We ran r2SCAN+rVV10 on the Pt-Bi compound Pt₂Bi₃ (P6₃/mmc) and found that its width of the hyperbolic range of photon energy is 0.00 eV, its chroma C* is 8, its lightness L* is 82, its redness a* is 4, its yellowness b* is 7 and its least plasma energy over polarisations is 5.56 eV.

When aurostibite (gold diantimonide) is calculated with isotropic Eliashberg theory in PBEsol, the superconducting temperature by isotropic Eliashberg theory is 0.2 K. Measurements on AuSb2 (Pa-3) find a superconducting temperature of 0.58 K.

When L12 NaPb₃ is calculated with r2SCAN, the share of sunlight that a flat surface absorbs is 19 %, the plasmonic quality −ε1/ε2 at 555 nm is 2.11, the reflectance at 555 nm is 84 %, the transmittance of daylight through a film 10 nm thick is 21 %, the contrast of the reflectance between polarisations at 555 nm is 0 points and the ratio of the second-greatest to the greatest of the three principal plasma energies is 1.

When PbFeO₃ (lead iron oxide) (I4mm) is calculated with r2SCAN, the energy of formation is -1.33 eV/atom.

We ran r2SCAN on the Th-Pa-Pt compound Th₂PaPt₄ (I4̄2d) and found that its Fermi velocity is 1.91 10⁵ m/s.

When LiNb3In2 (P4/mmm) is calculated with r2SCAN, the density is 7.57 g/cm³, the energy above competing phases is 25 meV/atom, the cohesive energy is 4.43 eV/atom and the states at Fermi level is 0.48 per eV per atom.

We ran r2SCAN on CaHSeI (Ima2) and found that its volume is 30.2 Å³/atom.

We ran r2SCAN+rVV10 on LiInI (lithium indium iodide) (P1̄) (wavelength: 570, thickness: 10) and found that its yellowness b* is 1, its chroma C* is 3, its share of sunlight that a flat surface absorbs is 40 %, its transmittance of daylight through a film 10 nm thick is 67 %, its width of the hyperbolic range of photon energy is 2.91 eV and its contrast of the reflectance between polarisations at 570 nm is 42 points.

When LiBa2CuAs2 (P-6m2) is calculated with r2SCAN+rVV10, averaged at 300 K, the mean hole mass is 0.36 mₑ.

When Li2CaMg3 (P6/mmm) is calculated with r2SCAN, the volume is 25.4 Å³/atom.

When TlSn₂Sb (thallium tin antimonide) (P4/mmm) is calculated with r2SCAN+rVV10, the energy of formation is 0.09 eV/atom.

We ran r2SCAN on the Ca-Hg-Cd compound CaHgCd (P6̄m2) and found that its width of the clear window above the lowest plasmon is 0.00 eV, its width of the hyperbolic range of photon energy is 0.00 eV, its chroma C* is 3, its lightness L* is 83, its redness a* is -1 and its yellowness b* is 2.

We ran r2SCAN on GeF₃ (P2₁) and found that its electronic permittivity by r2SCAN is 2.34.

We ran r2SCAN on the Mg-Pd-In compound MgPdIn (Pnma) and found that its density is 7.32 g/cm³, its energy above competing phases is 14 meV/atom, its cohesive energy is 3.27 eV/atom and its states at Fermi level is 0.32 per eV per atom.

When LiZnPS4 (I-4) is calculated with r2SCAN, the density is 2.57 g/cm³, the energy above competing phases is -11 meV/atom and the cohesive energy is 3.40 eV/atom.

We ran HSE06 on chalcopyrite silver thioaluminate and found that its computed band gap is 3.16 eV. Experiment gives AgAlS2 (I-42d) a band gap of 3.13 eV (single crystal, room-temperature gap).

When Pb2OF2 (C2/c) is calculated with r2SCAN+rVV10, the energy of formation is -2.02 eV/atom.

When ZrBeSi (zirconium beryllium silicide) (I4₁md) is calculated with r2SCAN, the volume is 14.6 Å³/atom.

When NaCu₄P₂ (sodium copper phosphide) (P4₂/mnm) is calculated with r2SCAN, the energy of formation is -0.24 eV/atom.

When Tl2NiMnO6 (R3) (start: HSE06) is calculated with spin-polarised G₀W₀@HSE06, the margin from the conduction edge up to the lowest empty d level by G0W0 from HSE06 is 1.05 eV.

When Ti₃Se₄ (titanium selenide) (C2/m) is calculated with r2SCAN (remark: the magnetic order is undecided), the largest atomic moment is 0.77 μB, the magnetisation is 0.00 T and the size of the spin polarisation at Fermi level is 0.0 %.

We ran HSE06 on Cs2SnP2O7 (P4bm) and found that its computed band gap is 4.68 eV.

When calcium magnesium silicide (CaMgSi) (Pnma) is calculated with HSE06, the computed least direct gap is 0.33 eV. Experimentally, it has a band gap of 0.26 eV (photoemission).

We ran r2SCAN+rVV10 on barium hexafluoroplumbate(IV) (BaPbF₆) (P1) and found that its energy of formation is -2.98 eV/atom.

We ran r2SCAN on KTaMoO6 (Pm) and found that its volume is 13.4 Å³/atom.

We ran r2SCAN on ScSiB3O8 (P212121) and found that its volume is 8.9 Å³/atom.

We ran r2SCAN on LiSc₂O₃ (lithium scandium oxide) (Immm) and found that its energy of formation is -3.20 eV/atom.

We ran HSE06+D3 on mercury indium selenide (HgIn₂Se₄) (C2/m) and found that its volume is 27.1 Å³/atom. As measured, HgIn2Se4 (I-4) has a volume of 28.00 Å³/atom (diffraction).

We ran r2SCAN+D4 on aurous iodide (AuI) (P4₂/ncm) and found that its volume is 32.8 Å³/atom. Measurements on it find a volume of 32.48 Å³/atom (diffraction).

We ran r2SCAN on HfBCl (P3̄m1) and found that its phonon-limited resistivity at 300 K is 31.4 μΩ cm.

When CaY5P4 (P-3m1) is calculated with PBEsol, the volume is 25.6 Å³/atom.

When Nb₄Re₃Ge (niobium rhenium germanide) (Im3̄m) is calculated with r2SCAN, the density is 12.79 g/cm³, the cohesive energy is 6.68 eV/atom and the states at Fermi level is 0.829 per eV per atom.